Computed values

Crystal & Space group & System & experiment & Functional & Result \\
\hline
Heusler Pd₂ZrSn & - & - & - & r²SCAN+D4 & cell volume per atom 17.8 Å³ per atom \\
orthorhombic ZnAs & - & - & band gap = 0.9 eV (diffuse reflectance) & DFT (LDA) & theoretical E_gap 0.20 eV \\
sphalerite-type CdTe & - & - & shear modulus = 14.2 GPa, Young's modulus = 35.9 GPa (ceramic, 298 K, hot pressed), Poisson's ratio = 0.41 (zincblende), C11 = 53.5 GPa (300 K), C12 = 36.81 GPa (zincblende, 298 K) & revTPSS & isotropic shear modulus 13.0 GPa; polycrystalline Young's modulus E 35.0 GPa; aggregate Poisson's ratio 0.345; elastic constant C11 48.0 GPa; elastic constant C12 32.4 GPa; elastic constant C13 32.4 GPa \\
V5Ge3 & I4/mcm & - & a = 9.566, c = 4.841 Å (polycrystal, powder X-ray diffraction) & vdW-DF2 & lattice parameter a 9.763 Å; length of lattice vector c 4.953 Å \\
forsterite (Mg₂SiO₄) & Pnma & - & a = 10.196 Å (298 K, powder XRD, on the paper's own axes) & revTPSS & lattice parameter a 10.225 Å; unit-cell parameter b 5.999 Å; length of lattice vector c 4.775 Å \\
LaPO₄ & P2₁/c & - & volume = 12.79 Å³/atom (diffraction) & r²SCAN, at 300 K with vibrations & cell volume per atom 13.0 Å³ per atom \\
strontianite (SrCO3) & Pnma & - & bulk modulus = 59 GPa (strontianite (aragonite type), single crystal, 298 K, adiabatic, from single-crystal stiffnesses, Brillouin spectroscopy) & PBEsol, Reuss's bound, as under hydrostatic pressure & bulk elastic modulus 60 GPa \\
ErPdBi & F-43m & - & - & RPBE & elastic constant C33 116 GPa; elastic constant C44 37.3 GPa; elastic constant C66 37.3 GPa \\
orthorhombic ZnGeN2 & Pna21 & - & a = 5.45 Å (powder, neutron diffraction, on the paper's own axes) & rev-vdW-DF2 & lattice parameter a 5.478 Å; unit-cell parameter b 6.453 Å; length of lattice vector c 5.223 Å \\
hexagonal La₂O₂S & - & geometry optimized with r2SCAN & - & LC-ωPBE & theoretical E_gap 9.18 eV \\
LaTi₂Al₂₀ & Fd-3m & - & - & rVV10 & formation enthalpy -0.24 eV/atom \\
Au & Fm-3m & - & Young's modulus = 78 GPa (293 K), C11 = 192.44 GPa (single crystal, 296.5 K), C12 = 157 GPa (single crystal, 298 K, adiabatic) & DFT-r2SCAN & polycrystalline Young's modulus E 53.4 GPa; elastic constant C11 168 GPa; elastic constant C12 146 GPa; elastic constant C13 146 GPa; elastic constant C33 168 GPa \\
zinc-blende GaN & F-43m & - & GaN (P63mc): formation enthalpy = -160 kJ/mol (298 K, thermochemical tables) & PBE0 & formation enthalpy -0.56 eV/atom \\
defect chalcopyrite HgIn₂Te₄ & - & - & - & DFT-r2SCAN & formation enthalpy -0.41 eV/atom \\
hcp Tb & P6₃/mmc & - & shear modulus = 22.7 GPa (alpha, hcp, 300 K), Young's modulus = 57 GPa (polycrystal, 298 K), Poisson's ratio = 0.261 (polycrystal, 295 K), C11 = 69.24 GPa (α, close-packed hexagonal, single crystal, 300 K), C12 = 25 GPa (hexagonal, single crystal, 298 K), C13 = 21.8 GPa (single crystal) & rVV10 & isotropic shear modulus 24.0 GPa; polycrystalline Young's modulus E 60.4 GPa; aggregate Poisson's ratio 0.260; elastic constant C11 72.0 GPa; elastic constant C12 23.5 GPa; elastic constant C13 25.6 GPa \\
ThOSe & P4/nmm & - & - & r²SCAN+rVV10 & formation enthalpy -3.27 eV/atom \\